r²SCAN+rVV10 gives Co3Se4 in C2/m a total magnetic moment per atom of 0.00 μB/atom.
r2SCAN gives rhombohedral K2GeTeO6 in No. 146 a calculated energy gap of 3.69 eV.
r2SCAN gives B19 AuCd a formation energy of -0.21 eV atom⁻¹. In experiments on AuCd (Pm-3m), the formation enthalpy is -37.8 kJ/mol.
r²SCAN+rVV10 predicts that wurtzite mercury selenide has a total magnetic moment per atom of 0.00 μB/atom.
r²SCAN+rVV10 gives rhombohedral Na3Au3As2 (sodium gold arsenide) in No. 166 a total magnetic moment per atom of 0.00 μB/atom.
r²SCAN+U gives the (012) surface of Cr8O21 in P-1 a VBM depth below vacuum of 7.68 eV.
r2SCAN gives tetragonal PbMg2F6 (lead magnesium fluoride) in No. 123 a formation energy of -3.37 eV atom⁻¹.
r2SCAN predicts that Zr2Cu2Be15 in R-3m has a theoretical density of 3.97 g/cc, an energy relative to competing phases of 4 meV/atom, a cohesion energy of 4.26 eV atom⁻¹ and a total density of states (TDOS) at EF of 0.21 per eV per atom.
r2SCAN gives Ta2GaC MAX phase in No. 194 a bulk modulus K of 211 GPa.
derived from G0W0 from HSE06 predicts that BaPt2P3 in P21/c has a G0W0 correction to the HSE06 band gap of 0.07 eV.
r2SCAN gives orthorhombic Ba2SeO5 in No. 62 a bulk modulus K of 73 GPa.
r2SCAN gives PdGa2 in Fm-3m a cell volume per atom of 17.3 Å³ per atom.
HSE06 gives orthorhombic AgMg2AlSe4 (silver magnesium aluminum selenide) in No. 31 a calculated smallest direct gap of 3.01 eV and a calculated energy gap including spin-orbit interaction of 2.93 eV.
r²SCAN+rVV10 gives monoclinic BaNdInO4 (barium neodymium indium oxide) in No. 14 a cell volume per atom of 15.8 Å³ per atom. In experiments on it, the volume is 15.78 Å³/atom (293 K, diffraction).
r2SCAN gives rhombohedral TiSn(BO3)2 in No. 148 a total magnetic moment per atom of 0.00 μB/atom.
r²SCAN+rVV10 gives cubic CdZn3Se4 (cadmium zinc selenide) in No. 215 a theoretical density of 5.44 g/cc, an energy relative to competing phases of 14 meV/atom and a cohesion energy of 2.94 eV atom⁻¹.
r2SCAN gives cubic Ti3ZnO (titanium zinc oxide) in No. 221 a total magnetic moment per atom of 0.00 μB/atom.
HSE06 predicts that cubic sodium hydride in No. 225 has a calculated smallest direct gap of 5.84 eV.
diffusion Monte Carlo on cohesion (with LDA's fixed nodes, against r²SCAN+rVV10) gives BaSCl in Immm a DMC correction to E_coh of -0.13 eV atom⁻¹.
r2SCAN predicts that rhombohedral Ta2Al4C5 (tantalum aluminum carbide) in No. 166 has a total magnetic moment per atom of 0.00 μB/atom.
r²SCAN+rVV10 predicts that Tl2TeBr4 in I4/mmm has a modulus of rigidity of 9 GPa and an elastic modulus of 22 GPa.
r2SCAN predicts that the (0001) hexagonal intermetallic Ti5Sn3 surface in No. 193 has a work function Φ of 3.56 eV.
r2SCAN gives Mn13Fe2 in P-1 (remark: not an altermagnet) a current spin polarization along the optimal direction of 0.00 %, a largest altermagnetic splitting between spin-up and spin-down bands of 0.00 eV and a mean altermagnetic spin-splitting energy ⟨ΔE⟩ of 0.000 eV.
r2SCAN predicts that the (001) surface of MoSi2-type Ti2Pd in I4/mmm has a work function Φ of 4.15 eV.